At the DFT (PBEsol) level, tetragonal Ru$_3$Pt$_2$Ni [P4/mmm] (biaxial ε$_∥$ = +1.5%, (100) plane) (remark: without LO-TO splitting) shows a highest-frequency Γ mode without LO–TO splitting of 236 cm⁻¹.

According to GAM, tetragonal Na$_2$TlNbO$_4$ [I$\bar{4}$2m] (-3% (001) biaxial strain, out-of-plane dimension fixed) (remark: without LO-TO splitting) has a highest-frequency Γ mode without LO–TO splitting of 784 cm⁻¹.

According to DFT-LDA, cubic Rb$_2$CaMgF$_6$ [Fm$\bar{3}$m] (external pressure of 4.5 GPa) (remark: without LO-TO splitting) has a highest-frequency Γ mode without LO–TO splitting of 551 cm⁻¹.

According to hybrid DFT (HSE06), tetragonal HfPtNi$_2$ [P4/mmm] (remark: without LO-TO splitting) has a highest-frequency Γ mode without LO–TO splitting of 230 cm⁻¹.

According to DFT (PBEsol), tetragonal SrRu$_2$As$_2$ [I4/mmm] (remark: without LO-TO splitting) has a highest-frequency Γ mode without LO–TO splitting of 280 cm⁻¹.

According to bond-order (force field), orthorhombic CdZnTe$_2$ [Pmm2] (+2% (001) biaxial strain, out-of-plane dimension fixed) (remark: without LO-TO splitting) has a highest-frequency Γ mode without LO–TO splitting of 225 cm⁻¹.

At the DFT (PBEsol) level, tetragonal InSn [P4/mmm] (external pressure of 4 GPa) (remark: without LO-TO splitting) shows a highest-frequency Γ mode without LO–TO splitting of 117 cm⁻¹.

According to DFT (r2SCAN), orthorhombic NiSi (nickel monosilicide) [Immm] (remark: without LO-TO splitting) has a highest-frequency Γ mode without LO–TO splitting of 505 cm⁻¹. Experiment gives NiSi (Pnma) a highest zone-centre phonon of 398 cm⁻¹ (film, Raman scattering at room temperature).

According to DFT (PBEsol), monoclinic Na$_2$ScSbS$_4$ [P2/m] (cell parameters taken from Na$_2$ScSbSe$_4$) (remark: without LO-TO splitting) has a highest-frequency Γ mode without LO–TO splitting of 264 cm⁻¹.

At the hybrid DFT (HSE06) level, hexagonal MoP (molybdenum monophosphide) [P$\bar{6}$m2] ([0001]–[11$\bar{2}$0] shear strain: +1.5%) (remark: without LO-TO splitting) shows a highest-frequency Γ mode without LO–TO splitting of 435 cm⁻¹. As measured, unstrained MoP (P-6m2) has a highest zone-centre phonon of 409 cm⁻¹ (single crystal, Raman at room temperature).

According to DFT (r2SCAN), rhombohedral CaSc$_2$TiO$_6$ [R$\bar{3}$] (remark: without LO-TO splitting) has a highest-frequency Γ mode without LO–TO splitting of 645 cm⁻¹.

At the HSEsol level, hexagonal ScPt$_2$Zn$_3$ [P6/mmm] (remark: without LO-TO splitting) shows a highest-frequency Γ mode without LO–TO splitting of 299 cm⁻¹.